Experiment gives Ni3(PO4)2 (P21/c) a band gap of 4.74 eV (powder, diffuse reflectance). Ni3(PO4)2 (space group Cmce) was studied in r²SCAN+U, where its calculated minimum direct band gap equals 3.84 eV.

Within HSE06, Rb3SmSb2 (space group Ibam) (remark: 4f levels left out) is found to have a calculated minimum direct band gap of 1.47 eV and a calculated SOC-corrected band gap of 1.43 eV.

In experiments on Fe2O3 (corundum, R-3c), the smallest direct gap is 2.58 eV (photoelectrochemical spectral response). Within r²SCAN+U, Fe2O3 (space group C2/m) is found to have a calculated minimum direct band gap of 2.31 eV.

Within r²SCAN+U, Sr3NiO5 (space group C2/m) is found to have a calculated minimum direct band gap of 1.10 eV.

Within r2SCAN, CaBi2SiO6 (space group P-1) is found to have a calculated minimum direct band gap of 3.55 eV.

When CaCl2 (Pnnm) is measured, the band gap is 10.5 eV (single crystal, XPS and quantum yield). Within HSE06, CaCl2 (space group Fm-3m) is found to have a calculated minimum direct band gap of 6.29 eV.

Within r2SCAN, SrLa3SbSe4 (space group C2/c) is found to have a calculated minimum direct band gap of 1.19 eV.

Fe2ScIrO6 (space group P-3m1) was studied in HSE06, where its calculated minimum direct band gap equals 1.27 eV.

Th2TiWN6 (space group R3) (no spin) was studied in r2SCAN, where its calculated minimum direct band gap equals 1.92 eV.

BaGe2Te3 (space group R-3c) was studied in HSE06, where its calculated minimum direct band gap equals 1.78 eV and its calculated SOC-corrected band gap equals 1.28 eV.

Be2PN3 (space group Cmc21) was studied in HSE06, where its calculated minimum direct band gap equals 6.48 eV.

BaHgO2 (space group I4/mcm) was studied in HSE06, where its calculated minimum direct band gap equals 3.27 eV.

ordered Mg0.8Hg0.2O (space group C2/m) was studied in r²SCAN+rVV10, where its calculated minimum direct band gap equals 2.77 eV.

Mn7Fe16O32 (space group P-1) was studied in HSE06, where its calculated minimum direct band gap equals 2.21 eV, its calculated density equals 4.90 g/cm³ and its energy relative to the most stable decomposition products equals 49 meV per atom.

Within HSE06, LiGaAl2As2Se2 (space group P-4m2) is found to have a calculated minimum direct band gap of 2.38 eV.

MgSO3·5H2O (space group P1) was studied in HSE06, where its calculated minimum direct band gap equals 6.51 eV.

Within r2SCAN, tetragonal CsN3 (no spin) is found to have a calculated minimum direct band gap of 4.65 eV.

Within HSE06, CuO (space group P42/mmc) is found to have a calculated minimum direct band gap of 3.09 eV.

Within r2SCAN, In4AlN5 (space group Cmc21) is found to have a calculated minimum direct band gap of 0.77 eV.

When Si2Te3 (P-31c) is measured, the band gap is 2.2 eV. When Si2Te3 (hexagonal, P-31c) is measured, the band gap is 1.89 eV. Si2Te3 (space group R-3) was studied in HSE06, where its calculated minimum direct band gap equals 2.01 eV and its calculated SOC-corrected band gap equals 1.98 eV.

SrRu2O4 (space group P-1) was studied in r2SCAN, where its calculated minimum direct band gap equals 0.77 eV.

Within r2SCAN, Sr2Y2O5 (space group C2/m) is found to have a calculated minimum direct band gap of 4.38 eV.

Within HSE06, CsCuMoS4 (space group I-4) is found to have a calculated minimum direct band gap of 2.56 eV.

Cr2Sn2S5 (space group Pnma) was studied in HSE06+D3, where its calculated minimum direct band gap equals 1.77 eV and its calculated density equals 4.55 g/cm³.